{"compound": "ZnAl2O4 spinel", "system": "+1.5% biaxial strain in the (001) plane", "method": "revPBE", "volume [A^3/atom]": 10.1, "experiment": "unstrained ZnAl2O4 (Fd-3m): volume 9.46 Å³/atom (diffraction)"}
{"compound": "NiAs-type ZrTe", "space_group": "P63/mmc", "method": "DFT (PBEsol)", "remark": "without LO-TO splitting", "highest optical phonon frequency at Γ [cm^-1]": 201}